First-principles data

HSE06+D3 gives cubic krypton (Kr) (Fm-3m) (under an applied pressure of 6 GPa) a mean atomic volume of 31 Å³ per atom. r2SCAN-L predicts that cubic Laves phase Co2Nb has a mean atomic volume of 13 Å³ per atom. Measurements on it find a volume of 12.95 Å³/atom (diffraction).